monoclinic HfZr<sub>4</sub>C<sub>2</sub>N<sub>3</sub> (No. 8) (under biaxial strain of -1.6% in the (001) plane) was studied in PET-MAD-S 1.6 (machine-learned potential), where its energy relative to the unstrained cell equals 9.715 meV/atom and its mean in-plane stress, positive in tension equals -8.034 GPa.
Within DFT (PBE), trigonal NaLi<sub>2</sub>H<sub>3</sub> (sodium lithium hydride) (No. 164) (+2% axial strain in the [11-20] direction) is found to have an energy relative to the unstrained cell of 0.786 meV/atom and a uniaxial stress, positive in tension of 1.226 GPa.
orthorhombic VReIrPt intermetallic (No. 25) was studied in PET-MAD-S 1.6 (machine-learned potential), where its shear modulus (Hill average) equals 133.5 GPa, its Young's modulus (Hill average) equals 341.4 GPa, its Poisson's ratio (Hill average) equals 0.279, its longitudinal speed of sound in a polycrystal equals 4.870 km/s, its transverse speed of sound in a polycrystal equals 2.698 km/s and its elastic Debye temperature equals 370.1 K.
rock-salt aluminium nitride was studied in PET-OMat-S+D3(BJ) (machine-learned potential), where its longitudinal speed of sound in a polycrystal equals 11.15 km/s, its transverse speed of sound in a polycrystal equals 7.151 km/s and its elastic Debye temperature equals 1161 K. Experimentally, AlN (P63mc) has a longitudinal speed of sound of 10.72 km/s (ceramic, hot pressed, 2 um grains, 1% voids), a transverse speed of sound of 6360 m/s and a Debye temperature of 1150 K (298 K).
Within PET-OMat-S+D3(BJ) (machine-learned potential), orthorhombic BST 50/50 (No. 25) (under biaxial strain of +0.5% in the (100) plane) is found to have a volume of 12.6 Å³ per atom.
Within SevenNet-l3i5 (machine-learned potential), tetragonal Ba<sub>2</sub>SrHf<sub>3</sub>O<sub>9</sub> (barium strontium hafnium oxide) (No. 123) is found to have a shear modulus (Hill average) of 96.99 GPa, a Young's modulus (Hill average) of 242.0 GPa, a Poisson's ratio (Hill average) of 0.247, a longitudinal speed of sound in a polycrystal of 6.055 km/s, a transverse speed of sound in a polycrystal of 3.508 km/s and an elastic Debye temperature of 473.9 K.
trigonal BeZnO<sub>2</sub> (beryllium zinc oxide) (No. 156) (-1.5% axial strain in the [1-100] direction) was studied in DFT-LDA, where its calculated smallest direct gap equals 2.073 eV.
orthorhombic Nb<sub>2</sub>AsP (No. 44) was studied in PET-OMAD-S (machine-learned potential), where its volume equals 16.4 Å³ per atom.
monoclinic Ge<sub>4</sub>SeTe<sub>3</sub> (No. 12) (at p = 8 GPa) was studied in DFT-LDA, where its volume equals 21.9 Å³ per atom.
Within DFT (PBEsol), monoclinic Li<sub>2</sub>NiZrS<sub>4</sub> (lithium nickel zirconium sulfide) (No. 10) is found to have a formation energy of -1.16 eV per atom.
RuCo2NiSi8 (C2/m) (+1% biaxial strain in the (010) plane, other dimensions held) was studied in revPBE, where its energy relative to the unstrained cell equals 3.251 meV/atom and its mean in-plane stress, positive in tension equals 3.288 GPa.
LiNbS3 (R3c) (-4.5% biaxial strain in the (0001) plane) was studied in r2SCAN+D3(BJ)-ATM, where its volume equals 18.1 Å³ per atom.
Within rSCAN, TiMn<sub>2</sub> Laves phase (-3% axial strain in the [1-100] direction) is found to have a calculated band gap of 0.00 eV.
Within DFT (PBEsol), tetragonal Fe<sub>2</sub>Co<sub>3</sub>Pt<sub>3</sub> intermetallic (No. 115) (+1.2% axial strain in the [001] direction) is found to have a net magnetic moment of 1.51 μB per atom.
Within DFT (r2SCAN), rhombohedral GaAl<sub>3</sub>O<sub>6</sub> (gallium aluminum oxide) (No. 146) (under biaxial strain of +1.2% in the (0001) plane) is found to have a calculated smallest direct gap of 5.061 eV. As measured, GaAl3O6 (alloy, R-3c) has a band gap of 7.88 eV (film, XPS energy-loss onset).
tetragonal Sr<sub>2</sub>CuCoO<sub>6</sub> (strontium copper cobalt oxide) (No. 123) was studied in PET-OMat-S (machine-learned potential), where its volume equals 11.6 Å³ per atom.
wurtzite carborundum (under biaxial strain of -1.5% in the (0001) plane) was studied in Vashishta (force field), where its volume equals 10.0 Å³ per atom. Experiment gives unstrained SiC (P63mc) a volume of 10.34 Å³/atom (diffraction).
Within SevenNet-0 (machine-learned potential), trigonal Ag<sub>3</sub>IBr<sub>2</sub> (No. 164) (remark: without LO-TO splitting) is found to have a highest zone-center phonon frequency of 112 cm⁻¹.
Within DFT (PBE), cubic thallium calcium chloride (No. 221) is found to have a Poisson's ratio (Hill average) of 0.302, a longitudinal speed of sound in a polycrystal of 3.309 km/s, a transverse speed of sound in a polycrystal of 1.764 km/s and an elastic Debye temperature of 185.9 K.
tetragonal zirconium silicon telluride (No. 129) was studied in PBE+D3(BJ), where its formation energy equals -0.89 eV per atom.
Within DFT (PBEsol), monoclinic MnNiBAs (No. 6) (at p = 6 GPa) is found to have a lattice constant a of 5.324 Å, a lattice constant b of 2.958 Å, a lattice constant c of 5.780 Å, a density of 7.675 g/cm³, a mean distance to the nearest neighbour of 2.117 Å and a mean distance from the Mn site to its first shell of neighbours of 2.091 Å.
orthorhombic VTaSe<sub>4</sub> (vanadium tantalum selenide) (No. 65) was studied in DFT (PBE), where its longest distance from V to its first shell of neighbours equals 2.604 Å.
Within CHGNet 0.3.0 (machine-learned potential), tetragonal PbVO<sub>3</sub> ((001) biaxial strain, ε<sub>∥</sub> = +2.25%, ε<sub>⊥</sub> = 0) (remark: doubtful: it relaxed to a cell whose proportions differ from the given one's by over 8%) is found to have an energy relative to the unstrained cell of 7.539 meV/atom and a mean in-plane stress, positive in tension of 3.304 GPa.
hexagonal SiSn (No. 186) (at p = 4 GPa) was studied in HSE06@PBE, where its calculated smallest direct gap equals 1.120 eV.